Simulation summary

## Ruddlesden–Popper Sr4Ti3O10
rigid-ion Morse (force field) results
average volume per atom: 13 Å³ per atom

## tetragonal Sr2Ir2CdSi [P4mm]
DFT-r2SCAN results
average volume per atom: 25 Å³ per atom

## tetragonal ZrIr2Cu [P4/mmm]
r2SCAN+rVV10 results
average volume per atom: 15 Å³ per atom

## cubic BaCa3O4 [Pm-3m]
DFT-PBEsol results
average volume per atom: 16 Å³ per atom

## CaPdH2 [R-3m]
BEEF-vdW results
average volume per atom: 15 Å³ per atom

## cubic TiSiO4 [F-43m]
DFT-PBEsol results
average volume per atom: 21 Å³ per atom

## palmierite-type Ba3Nb2O8 [R-3m]
r2SCAN+rVV10 results
average volume per atom: 17 Å³ per atom
experimental value: volume = 17.29 Å³/atom (diffraction)

## baddeleyite-type NbNO, (010) in-plane biaxial strain of +0.5%
DFT-r2SCAN results
average volume per atom: 11 Å³ per atom
experimental value: unstrained NbNO (P21/c): volume = 10.65 Å³/atom (diffraction)

## K2LiIrH6 [P-3m1]
PBEsol0+SOC results
average volume per atom: 14 Å³ per atom

## rhombohedral ZnSiO3 [R3c]
rigid-ion Morse (force field) results
average volume per atom: 9 Å³ per atom
experimental value: ZnSiO3 (C2/c): volume = 11.05 Å³/atom (diffraction)

## NaLiNb2S4 [P-3m1]
DFT (LDA) results
average volume per atom: 16 Å³ per atom

## cubic RhPdCuAl [F-43m], under 12 GPa
WC results
average volume per atom: 13 Å³ per atom

## tetragonal PdAuIn2 [P4/mmm], under 10 GPa
DFT-HSE06 results
average volume per atom: 17 Å³ per atom

## trigonal In3NPAs [P3m1], under 4 GPa
DFT-r2SCAN results
average volume per atom: 22 Å³ per atom

## monoclinic B8P3As4Sb [Pm]
PET-OMAD-S (machine-learned potential) results
average volume per atom: 13 Å³ per atom

## MgZnSSe [Pmm2]
PET-OMat-S (machine-learned potential) results
average volume per atom: 23 Å³ per atom

## tetragonal CaCdF4 [I4_1/amd]
PBEsol+D3(BJ) results
average volume per atom: 13 Å³ per atom

## monoclinic Cu2ZnCdV2O8 [C2/m]
r2SCAN-L results
average volume per atom: 12 Å³ per atom

## monoclinic SrCaTi2SnO8 [Cm]
DFT-HSE06 results
average volume per atom: 13 Å³ per atom

## YPt4Ag [F-43m]
DFT-PBEsol results
average volume per atom: 17 Å³ per atom

## rhombohedral Hf2GaZn3 [R-3m]
DFT-r2SCAN results
average volume per atom: 16 Å³ per atom

## AlSnSeS [Ima2]
TM results
average volume per atom: 24 Å³ per atom

## Pt2Ag3Au3 [Fmmm]
SG4 results
average volume per atom: 16 Å³ per atom

## rhombohedral B5Bi2As2Sb [R3m]
DFT-r2SCAN results
average volume per atom: 17 Å³ per atom

## MgYCuP2 [Cm]
r2SCAN+D3(BJ)-ATM results
average volume per atom: 19 Å³ per atom

## hexagonal HfNbP [P-62m]
DFT (LDA) results
average volume per atom: 16 Å³ per atom

## tetragonal AgSn [P4/nmm]
MACE-MPA-0 (machine-learned potential) results
average volume per atom: 23 Å³ per atom

## Sn2PbSi [P3m1], at 1.5 GPa
r2SCAN+SOC results
average volume per atom: 31 Å³ per atom

## monoclinic CaHfSiO5 [C2/c]
DFT (LDA) results
average volume per atom: 12 Å³ per atom

## cubic Ra2TlTaO6 [Fm-3m]
DFT-r2SCAN results
average volume per atom: 15 Å³ per atom

## trigonal TiPtS2Se2 [P-3m1], under 6 GPa
rVV10 results
average volume per atom: 19 Å³ per atom

## hexagonal Sc4O2SbTe [P-6m2]
DFT-PBEsol results
average volume per atom: 16 Å³ per atom